{"formula": "SnSi4C5", "sg": "R3m", "xc": "WC", "remark": "doubtful: it includes the strain energy of another functional's geometry", "E_f [eV per atom]": 0.0}
{"formula": "trigonal YScO3 (yttrium scandate)", "sg": "P3m1", "xc": "B3LYP", "calculated energy gap [eV]": 5.5, "expt.": "YScO3 (amorphous): band gap 6.0 eV (film)"}
{"formula": "TaVSe5", "sg": "I4mm", "xc": "optB86b-vdW", "remark": "doubtful: it includes the strain energy of another functional's geometry", "E_f [eV per atom]": -0.1}
{"formula": "AuIn4", "sg": "I4/mmm", "case": "on the lattice of CuIn4", "xc": "GGA-PBEsol", "electronic density of states near the Fermi level (within about 0.2 eV) [states/eV per atom]": 0.399}
{"formula": "hcp Mg", "sg": "P63/mmc", "xc": "rSCAN", "wavenumber of the lowest-lying optical phonon at the Brillouin zone centre (negative if imaginary) [cm-1]": 131.4}
{"formula": "cubic ordered HgSe0.25Te0.75", "sg": "P-43m", "case": "under uniaxial strain of -1.2% in the [111] direction", "xc": "GGA-PBE", "volume [Å3/atom]": 35}
{"formula": "orthorhombic TiV2NbO8", "sg": "Pmmm", "case": "under uniaxial strain of -1.6% in the [100] direction", "xc": "DFT-LDA", "electronic density of states near the Fermi level (within about 0.4 eV) [states/eV per atom]": 0.508, "spin polarisation in the vicinity of the Fermi level [%]": 64.74, "maximum local spin moment [μ_B]": 1.141}
{"formula": "hexagonal NiCu", "sg": "P-6m2", "xc": "GGA-PBE", "remark": "doubtful", "total magnetic moment per atom [μ_B/atom]": 0.0}
{"formula": "trigonal SnSi5C6", "sg": "P3m1", "xc": "GGA-PBEsol", "lattice parameter a [Å]": 3.160, "unit cell dimension c [Å]": 15.58, "theoretical density [g/cc]": 4.083, "mean nearest-neighbour (NN) spacing [Å]": 1.897, "shortest bond length from Si to its first coordination sphere [Å]": 1.842, "first-shell Si bond distance (max.) [Å]": 1.927}
{"formula": "rhombohedral SnAl4", "sg": "R-3m", "xc": "GGA-PBE", "E_f [eV per atom]": 0.1}
{"formula": "hexagonal RbCo9Au5", "sg": "P63/mmc", "xc": "GGA-PBE", "E_f [eV per atom]": 0.4}
{"formula": "orthorhombic Ga2AlN3", "sg": "Imm2", "case": "under uniaxial strain of +1% in the [010] direction", "xc": "r²SCAN", "static εr": 9}
{"formula": "BaLaGaO4", "sg": "I4mm", "case": "+3% uniaxial strain along [001], other dimensions held", "xc": "HSE06@PBE", "calculated energy gap [eV]": 4.2}
{"formula": "orthorhombic CoCu", "sg": "Pmm2", "xc": "LAK", "electronic density of states near the Fermi level (within about 0.2 eV) [states/eV per atom]": 0.647, "spin polarisation in the vicinity of the Fermi level [%]": -58.02, "maximum local spin moment [μ_B]": 2.002}
{"formula": "W3S5Se", "case": "two-dimensional crystal, uniaxial strain εxx = +0.75%, x ∥ shortest lattice vector", "xc": "GLLB-SC", "remark": "doubtful", "hole effective mass (harmonic mean over directions) [m₀]": 0.400}
{"formula": "rhombohedral ordered CdSe0.5Te0.5", "sg": "R3m", "xc": "Stillinger-Weber (force field)", "volume [Å3/atom]": 31}
{"formula": "tetragonal ordered Mg2Ge0.5Si0.5O4", "sg": "I-4", "xc": "MACE-MPA-0 (machine-learned potential)", "GH [GPa]": 41.79, "Hill Young's modulus EH [GPa]": 109.1, "second-order elastic constant C11 [GPa]": 121.2, "second-order elastic constant C12 [GPa]": 80.37, "second-order elastic constant C13 [GPa]": 72.30, "second-order elastic constant C33 [GPa]": 148.2}
{"formula": "Ba2HfPbO6", "sg": "P4/mmm", "xc": "r2SCAN+SOC", "calculated minimum direct energy gap [eV]": 1.165}
{"formula": "hexagonal BiSbS4", "sg": "P-6m2", "xc": "PBE+D3(BJ)", "volume [Å3/atom]": 23}
{"formula": "monoclinic LiGdMo2O8 (lithium gadolinium molybdate)", "sg": "P2/c", "xc": "PBE+U", "calculated gap between occupied and unoccupied bands at the sampled k-points (may overestimate the band gap, reported as 0 below 0.1 eV) [eV]": 3.23}
{"formula": "ideal β-cristobalite germanium dioxide", "case": "ε_biax = -2% in the (110) plane", "xc": "rigid-ion Morse (force field)", "E(ε) − E(0) [meV per atom]": 8.931, "average in-plane stress (tensile positive) [GPa]": -3.412}
{"formula": "hexagonal PdBi", "sg": "P63/mmc", "xc": "PET-OMat-S (machine-learned potential)", "remark": "without LO-TO splitting", "highest phonon wavenumber at q = 0 (without LO–TO splitting) [cm-1]": 155}
{"formula": "hexagonal ordered Sc0.625Al0.375N", "sg": "P-6m2", "case": "P-6m2 site ordering, fraction of unlike pairs = 75%", "xc": "DFT-LDA", "remark": "doubtful: it includes the strain energy of another functional's geometry", "E_f [eV per atom]": -1.8}
{"formula": "orthorhombic ordered CsTa0.5Nb0.5O3", "sg": "Pmm2", "case": "under biaxial strain of -3.6% in the (001) plane, other dimensions fixed", "xc": "r²SCAN", "mean nearest-neighbour (NN) spacing [Å]": 2.083, "shortest bond length from Nb to its first coordination sphere [Å]": 1.785, "first-shell Nb bond distance (max.) [Å]": 1.940}
{"formula": "hexagonal BiVC2", "sg": "P63mc", "xc": "PBE+D3(BJ)", "E_f [eV per atom]": 0.9}
{"formula": "monoclinic InNbO2Te2", "sg": "P21", "xc": "GGA-PBEsol", "shortest bond length from O to its first coordination sphere [Å]": 1.826, "first-shell O bond distance (max.) [Å]": 1.969}
{"formula": "rhombohedral Co5Pd", "sg": "R32", "case": "under uniaxial strain of -2% in the [1-100] direction", "xc": "SCAN", "total magnetic moment per atom [μ_B/atom]": 1.6}
{"formula": "calcite-type cadmium carbonate", "case": "ε_biax = -3.6% in the (10-10) plane", "xc": "GGA-PBE", "volume [Å3/atom]": 12, "expt.": "unstrained CdCO3 (R-3c): volume 11.39 Å³/atom (diffraction)"}
{"formula": "ordered HfSe1.5S1.5", "case": "two-dimensional crystal", "xc": "PBE+SOC", "remark": "doubtful", "electron affinity χ [eV]": 5.3}
{"formula": "tetragonal YGaN2", "sg": "P4/mmm", "xc": "PET-MAD-S 1.6 (machine-learned potential)", "wavenumber of the lowest-lying optical phonon at the Brillouin zone centre (negative if imaginary) [cm-1]": -244.9}
{"formula": "orthorhombic ScNbH2", "sg": "Pmmm", "case": "ε_biax = +2.4% in the (100) plane", "xc": "PET-MAD-S 1.6 (machine-learned potential)", "remark": "without LO-TO splitting", "highest phonon wavenumber at q = 0 (without LO–TO splitting) [cm-1]": 1488}
{"formula": "monoclinic ordered Mg0.375Cd0.125Zn0.5O", "sg": "Pm", "case": "ε_biax = +1.2% in the (001) plane", "xc": "GGA-PBE", "volume [Å3/atom]": 13}